According to r2SCAN meta-GGA, fransoletite (Ca3Be2(HPO4)2(PO4)2·4H2O) has an atomic volume of 9.9 A^3/atom. In the lab, it shows a volume of 9.96 Å³/atom (diffraction).
At the r2SCAN meta-GGA level, NbNi9Sn2 (P4/mmm) shows a Fermi-level density of states of 0.35 per eV per atom.
According to r2SCAN meta-GGA, tetragonal TaPt9Cu2 intermetallic (P4/mmm, No. 123) has a worst-axis ρ0λ of 12.5 ×10⁻¹⁶ Ω m².
At the r2SCAN meta-GGA level, cubic CrRh3 intermetallic (Pm-3m, No. 221) shows a magnetization M of 0.00 μB/atom.
At the r2SCAN meta-GGA level, monoclinic AgSbOS (P21, No. 4) shows a hull distance of 93 meV/atom, an atomization energy per atom of 3.42 eV per atom, a calculated density of 5.34 g cm⁻³ and a formation energy with SOC of -0.611 eV per atom.
At the r2SCAN meta-GGA level, cubic YRh4Sn intermetallic (F-43m, No. 216) shows a tin 5p occupation number per atom of 2.5 and a mean energy of the filled tin 5p states measured from the Fermi level of -3.83 eV.
According to r2SCAN+rVV10, K3Y3PuS8 (R-3m) has an abs(m_spin) on Pu (SOC) of 3.79 μ_B and a total spin moment M_spin with spin–orbit coupling (SOC) of 3.85 μB per formula unit.
At the r2SCAN shifted to the HSE06 gap level, tetragonal Sr2CuO2Se (P4/mmm, No. 123) shows a long-wavelength index of refraction of 2.33, an ε_inf of 5.44, a refractive index at 589 nm of 2.64, a birefringence Δn at long wavelengths of 0.279, a Δn at 589 nm of 0.532 and a direct optical absorption onset E_onset at 1 μm⁻¹ of 2.46 eV.
At the r2SCAN+rVV10 level, monoclinic C13H12ClNO (P21, No. 4) shows an electron mass 8° off the c-axis of 1.8 m₀, an electron effective mass at 8° from the normal to the bc plane of 3.1 m₀ and an electron effective mass along the b axis of 35 m₀.
According to r2SCAN meta-GGA, trigonal BaCaZn2Ga2 intermetallic (P-3m1, No. 164) has an atomic volume of 24.2 A^3/atom.
At the r2SCAN+rVV10 level, monoclinic C28H20CoN8O12 (C2, No. 5) shows an atomic volume of 10.2 A^3/atom.
At the r2SCAN+rVV10 level, triclinic C15H18N2O5 (P-1, No. 2) shows a hull distance of 139 meV/atom, an atomization energy per atom of 4.89 eV per atom and a calculated density of 1.48 g cm⁻³.
At the r2SCAN shifted to the HSE06 gap level, orthorhombic SrPbTi2O6 (strontium lead titanium oxide) (Amm2, No. 38) shows a direct optical absorption onset E_onset at 1 μm⁻¹ of 3.92 eV, a theoretical absorption threshold measured from the band-gap energy of 0.92 eV, a direct optical absorption onset E_onset at 10 μm⁻¹ of 4.26 eV, a linear absorption coefficient (direct transitions, 589 nm) of 0.00 per μm and an ideal solar conversion efficiency of a 0.5 micron thick PV cell without phonon-assisted absorption of 0.7 %.
At the r2SCAN meta-GGA level, tetragonal MnZn2Al intermetallic (P4/mmm, No. 123) shows a formation enthalpy of -0.17 eV per atom.
According to r2SCAN+U, RbLiNpCl6 (P-31c) has a hull distance of 0.0 meV/atom and a calculated density of 3.12 g cm⁻³.
At the r2SCAN+rVV10 shifted to the HSE06 gap level, CuS6Br2 (P-1) shows a n(589 nm) at 8° from the a axis of 2.24, an index of refraction at 17° to the b-axis for a wavelength of 589 nm of 2.60 and a 589 nm refractive index for polarization 41° off the c-axis of 3.00.